Calculated properties

rock-salt hafnium nitride, neutral vacant nitrogen site, 32-atom supercell, N-rich conditions | PET-MAD-S 1.6 (machine-learned potential) | energy of formation: 3.3 eV
ScBN2 (C2/m) | DFT (PBE) | N(E) within ~0.2 eV of EF: 0.122 states/eV per atom
GeH (P-3m1) | rev-vdW-DF2 | effective mass of electrons: 0.05 m₀
ordered PtPd3Si0.5Ge3.5 (Cm) | r2SCAN meta-GGA | density: 10.12 g/cm³ | average nearest-neighbor distance: 2.478 Å | a-axis lattice constant: 12.42 Å | lattice parameter b: 7.202 Å | c: 5.742 Å | β angle of the conventional unit cell: 90.07 degrees
wurtzite zinc sulfide | PBE+D4 (remark: doubtful: it includes the strain energy of another functional's geometry) | formation enthalpy: -0.9 eV atom⁻¹; vs experiment: ZnS (phase not stated): formation enthalpy -206 kJ/mol (298 K)
InAlSb2 (R3m), (11-20) surface, 4.5 Å film | DFT (PBE) | specific surface energy: 0.3 J/m^2
VZn3 (Pm-3m), Al substituting for Zn, 1 in 24 | DFT-LDA | N(E) within ~0.4 eV of EF: 0.451 states/eV per atom
GeBi2Te4 (R-3m), 2D form, 2-layer stack | r2SCAN+rVV10 | valence band maximum below the vacuum level: 5.1 eV
nickel indium antimonide (Ni3In2Sb2) (Cm), (010)-oriented surface, thickness t = 4.1 Å | DFT (PBE) | specific surface energy: 0.9 J/m^2
ordered Ta0.5Nb0.5As0.5P0.5 (Imm2), (100)-oriented surface, thickness t = 10.1 Å | RPBE | work function: 4.2 eV
ordered WS1.5Se0.5 (Pmc2_1), 2D form, 1 layer thick | SevenNet-0+D3(BJ) (machine-learned potential) | formation enthalpy: -0.8 eV atom⁻¹
IrCu3Al5 (Imm2) | DFT (PBEsol) | formation enthalpy: -0.2 eV atom⁻¹
ordered Cd0.2Hg0.2Zn0.6S (R3m) | Stillinger-Weber (force field) | Hill shear modulus: 31.71 GPa | aggregate Young's modulus Y (VRH): 84.52 GPa | C11: 134.6 GPa | C12: 61.53 GPa | C13: 58.47 GPa | C33: 130.9 GPa
CaH2O2 (P-3m1), 2D form, 3-layer stack | PBE0@PBE | calculated bandgap: 6.1 eV
HfO2 (C2/m) | PBE0@PBE | calculated bandgap: 7.5 eV; vs experiment: HfO2 (P21/c): band gap 5.9 eV
In4AlGaAs4Sb2 (C2) | PBE+D3(BJ) | calculated bandgap: 0.0 eV
ordered AlAs0.2Sb0.8 (R3m) | r2SCAN+D3(BJ) | harmonic average of the effective mass of holes over crystal directions: 0.219 m₀
indium gallium aluminum nitride (InGa3Al2N6) (P-4m2), mercury at the indium position, 1 out of 4 | DFT (PBE) (remark: doubtful) | cell spin magnetic moment: 0.333 μB | maximum spin magnetic moment on a single atom: 0.061 μB
Ni (nickel), (110)-oriented surface, thickness t = 6.1 Å | DFT (PBE) (remark: doubtful: it includes the strain energy of another functional's geometry) | specific surface energy: 2.6 J/m^2; vs experiment: Ni (Fm-3m): mean surface energy 1.81 J/m² (at the melting point)
Au-Ag compound AuAg (P-6m2), (11-20)-oriented surface, thickness t = 5.9 Å | SevenNet-0 (machine-learned potential) | specific surface energy: 0.9 J/m^2
Ni-Al compound NiAl2 (P-3m1), tin at the aluminum position, 1 out of 18 | PET-OMAD-S (machine-learned potential) | substitution energy E_sub: 0.9 eV
α-cristobalite SiO2 (P41212), (001) surface, 5.3 Å film | HSE06 hybrid DFT | calculated min. direct gap: 4.998 eV; vs experiment: bulk SiO2 (P42/mnm): optical gap 8.75 eV (single crystal, 290 K, optical absorption threshold)
wurtzite silicon carbide, (10-10)-oriented surface, 8.0-Å-thick slab passivated with hydrogen | PET-OMAD-S (machine-learned potential) | surface formation energy with respect to the bulk and H2 molecules: -0.024 J/m^2
ordered Sc0.75In0.25N (R-3m), (11-20)-oriented surface, thickness t = 6.4 Å | WC | valence band maximum below the vacuum level: 3.7 eV
Tl2O (thallium(I) oxide), 2D form | r2SCAN+D3(BJ) | E_vac − E_CBM: 3.7 eV
2H-tin disulfide (P-3m1), 2D form, 1 layer thick | PBE0@PBE | calculated bandgap: 3.1 eV; vs experiment: SnS2 (P-3m1): band gap 2.27 eV (monolayer)
tantalum niobium oxide (TaNbO5) (P2/m), arsenic at the oxygen position (site 5 of 6), x_As = 5% | DFT (PBEsol) (remark: doubtful) | cell spin magnetic moment: 1.003 μB
WIr3O8 (Immm), neutral O vacancy (site 3 of 3), 24-atom cell, from the pure elements | TPSS (remark: doubtful: it includes the strain energy of another functional's geometry) | energy of formation: 4.1 eV
Li2CaSiO4 (lithium calcium silicate) (I-42m), (100)-oriented surface, thickness t = 5.0 Å | r2SCAN meta-GGA | valence band maximum below the vacuum level: 6.9 eV
ordered In0.25Ga0.75As (Cm), (010)-oriented surface, thickness t = 10.4 Å | DFT (PBEsol) | E_vac − E_CBM: 4.0 eV
Ir2SbAsS2 (P2_1), (001)-oriented surface, thickness t = 17.7 Å | HSE06@PBE | E_vac − E_CBM: 4.3 eV
gallium aluminum phosphide (GaAl5P6) (C222), neutral aluminum-on-phosphorus antisite (next to 3 Al and 1 Ga), 24-atom cell, μi = μi(pure element) | SevenNet-0+D3(BJ) (machine-learned potential) | energy of formation: 2.7 eV